First-principles data

PET-OMat-S (machine-learned potential) run on ordered In0.5Ga0.5P (space group No. 156) finished: volume = 23.6 Å³ per atom
r2SCAN run on ordered Ge0.4Si0.6 (space group No. 12), -1% biaxial strain in the (001) plane finished: mean electron effective mass = 0.26 electron masses
SevenNet-l3i5 (machine-learned potential) run on BaCa4Si3 (space group P4/mmm) finished: formation energy = -0.42 eV per atom
r2SCAN+D3(BJ) run on Bi2S3 (space group R-3m), -1.5% biaxial strain in the (0001) plane finished: strain normal to the (0001) plane = 1.561 %
LDA run on ordered Si0.5Sn0.5 (space group No. 186) finished: shear modulus (Hill average) = 38.48 GPa, Young's modulus (Hill average) = 96.21 GPa, Poisson's ratio (Hill average) = 0.250, Vickers hardness (empirical estimate) = 5.811 GPa, longitudinal speed of sound in a polycrystal = 5.026 km/s, transverse speed of sound in a polycrystal = 2.901 km/s
r2SCAN run on WO3 (space group P4/nmm), -0.8% biaxial strain in the (001) plane finished: volume = 13.8 Å³ per atom [observed: unstrained WO3 (P4/nmm): volume 13.83 Å³/atom (diffraction)]
HSE06@PBE run on ordered Mg0.25Zn0.75O (space group No. 25), -0.75% biaxial strain in the (001) plane finished: calculated band gap = 2.89 eV [observed: Mg0.25Zn0.75O (alloy, P63mc): band gap 3.83 eV (film, optical absorption)]
PBEsol run on Mo6RuNi (space group No. 200), -1.5% uniaxial strain along [001] finished: density = 10.53 g/cm³, mean distance to the nearest neighbour = 2.499 Å, shortest distance from Mo to its first shell of neighbours = 2.401 Å, longest distance from Mo to its first shell of neighbours = 2.996 Å, mean transverse strain = 0.386 %
MACE-MPA-0 (machine-learned potential) run on Hf2MoTiO8 (space group No. 6) (remark: not the ground state; without LO-TO splitting) finished: highest zone-center phonon frequency = 658 cm⁻¹
LAK run on ScPb2NbO6 (space group No. 38), -2% biaxial strain in the (001) plane finished: energy relative to the unstrained cell = 10.22 meV/atom, mean in-plane stress, positive in tension = -5.520 GPa
PBE run on magnesium titanate (space group No. 12), +1% biaxial strain in the (001) plane finished: longest distance from Mg to its first shell of neighbours = 1.995 Å, strain normal to the (001) plane = -0.990 %
r2SCAN run on BiPb2NbO6 (space group No. 38) finished: calculated smallest direct gap = 2.003 eV